First-principles data

Measurements on PbTiO3 (P4mm) find a volume of 12.63 Å³/atom (diffraction). At the MACE-MPA-0+D3(BJ) (machine-learned potential) level, tetragonal PbTiO3 (P4mm, tetragonal) shows a V/N of 13.0 Å³/atom.

At the PBEsol level, AuNiSb (F-43m, cubic) shows a V/N of 17.9 Å³/atom.

Experimentally, ErPd2Si2 (I4/mmm) has a volume of 16.34 Å³/atom (diffraction). According to r2SCAN, ErPd2Si2 (I4/mmm, tetragonal) has a V/N of 16.8 Å³/atom.

In experiments on K3BP2 (C2/c), the volume is 29.20 Å³/atom (diffraction). According to HSE06, K3BP2 (C2/c, monoclinic) has a V/N of 29.3 Å³/atom.